DFT results

According to PET-OMat-S (machine-learned potential), Ni5GeGa (space group P4/mmm, tetragonal) has a formation energy from the elements of -0.2 eV atom⁻¹. According to DFT-r2SCAN, SrO (space group P63/mmc) (started as wurtzite) has a lowest zone-center optical phonon frequency (negative if imaginary) of 125.9 cm^-1, an average electronic part of the relative permittivity of 3.156, a directionally averaged long-wavelength refractive index of 1.776 and a birefringence (ne − no) of 0.006. Measurements on SrO (NaCl type, Fm-3m) find an electronic permittivity of 3.31. Measurements on SrO (rock-salt, Fm-3m) find a refractive index of 1.87 (at 589 nm). At the mBEEF level, rhombohedral bismuth (space group R-3m, rhombohedral) (-0.8% biaxial strain in the (11-20) plane) shows a volume per atom of 34 A^3/atom. Experimentally, unstrained Bi (R-3m) has a volume of 35.07 Å³/atom (78 K, diffraction). According to DFT-PBEsol, T′-lanthanum cuprate (-2% biaxial strain in the (001) plane) has a DOS within ~0.2 eV of EF of 0.103 states/eV per atom, a strain energy Es of 11.98 meV per atom and a ⟨σ∥⟩ (tension positive) of -7.015 GPa. According to DFT-r2SCAN, Pt5In (space group P-62m, hexagonal) has a lowest zone-center optical phonon frequency (negative if imaginary) of 53.58 cm^-1. At the DFT-PBEsol level, Ba2CrSbO6 (space group Fm-3m, cubic) (+1.5% biaxial strain in the (111) plane, other dimensions held) (remark: without LO-TO splitting) shows a maximum zone-center phonon frequency (no LO-TO splitting) of 685 cm^-1. At the HSEsol level, LaEuPo2 (space group P4/mmm) shows a stiffness matrix element C13 of 9.22 GPa, a stiffness matrix element C33 of 118.2 GPa, a stiffness matrix element C44 of 13.35 GPa, a largest on-site spin moment of 6.988 μ_B, a Poisson's ratio νH in the Hill approximation of 0.276 and a longitudinal wave speed cL in a polycrystal of 3.082 km s⁻¹. At the DFT-r2SCAN level, A15 V3Ge (space group Pm-3n) (remark: without LO-TO splitting) shows a maximum zone-center phonon frequency (no LO-TO splitting) of 279 cm^-1. At the DFT-r2SCAN level, Ta4GaC2As (space group P-6m2, hexagonal) shows a mass density of 13.03 g cm⁻³, an average nearest-neighbor distance ⟨dNN⟩ of 2.327 Å, a cell length a of 3.242 Å, a c-axis lattice parameter of 12.49 Å and a mean Ga-site bond distance (CN = 12) of 3.017 Å. At the TPSSh level, Mg2In2I3BrCl2 (space group Fmmm, orthorhombic) (remark: doubtful: the cell and its end members may not have kept one structure) shows an alloy formation enthalpy from the P4/mmm parent compounds MgInBr2Cl and MgInI2Cl of 5.578 meV per atom. At the r2SCAN+D3(BJ)-ATM level, InGaB2N4 (space group Amm2, orthorhombic) shows a lowest zone-center optical phonon frequency (negative if imaginary) of 122.2 cm^-1, an average electronic part of the relative permittivity of 5.892 and a directionally averaged long-wavelength refractive index of 2.427. At the DFT-HSE06 level, Mg2Zr2Al (space group I4/mmm, tetragonal) (remark: without LO-TO splitting) shows a maximum zone-center phonon frequency (no LO-TO splitting) of 313 cm^-1. According to r2SCAN+rVV10, GePbC3 (space group R-3m, rhombohedral) (remark: without LO-TO splitting) has a maximum zone-center phonon frequency (no LO-TO splitting) of 1067 cm^-1. According to DFT-HSE06, SrSiN2 (space group Cmce) (on the lattice of BaSiN2) has a calculated lowest direct bandgap of 3.435 eV. Experimentally, unstrained SrSiN2 (P21/c) has a band gap of 4.2 eV (powder, diffuse reflectance). According to DFT-PBEsol, La3YSb4 (space group Cmmm) has a bulk modulus K of 59 GPa. According to RPA@r2SCAN, ScCoH6 (space group R-3m, rhombohedral) has a formation energy from the elements of -0.1 eV atom⁻¹. According to DFT (LDA), TlInCd2F4Cl2 (space group I4mm, tetragonal) has an average electron effective mass of 0.55 m_0. According to r2SCAN+D3(BJ), BiSbTe (space group C2/m, monoclinic) (at 1 GPa) has a volume per atom of 33 A^3/atom. According to EAM (force field), Au3Cu5 (space group Cmmm, orthorhombic) (+1.2% biaxial strain in the (001) plane) has a strain energy Es of 1.686 meV per atom and a ⟨σ∥⟩ (tension positive) of 1.619 GPa. According to DFT-PBEsol, HfTeSe (space group C2/m, monoclinic) (remark: doubtful: it includes the strain energy of another functional's geometry) has a formation energy from the elements of -1.1 eV atom⁻¹. According to rVV10, Nb2O2IBr3 (space group P1, triclinic) (+3% uniaxial strain along [010], other dimensions held) (remark: without LO-TO splitting) has a maximum zone-center phonon frequency (no LO-TO splitting) of 416 cm^-1. At the DFT-r2SCAN level, Ba2HgS2Br2 (space group C2/m, monoclinic) shows a maximum zone-centre phonon frequency ω_max of the modelled cell of 367.5 cm^-1. At the DFT (LDA) level, NiAu3 (space group P4/mmm, tetragonal) (-4.5% biaxial strain in the (001) plane) shows a calculated bandgap energy of 0.0 eV. At the DFT (LDA) level, La6MoO12 (space group R-3, rhombohedral) shows a calculated bandgap energy of 2.5 eV.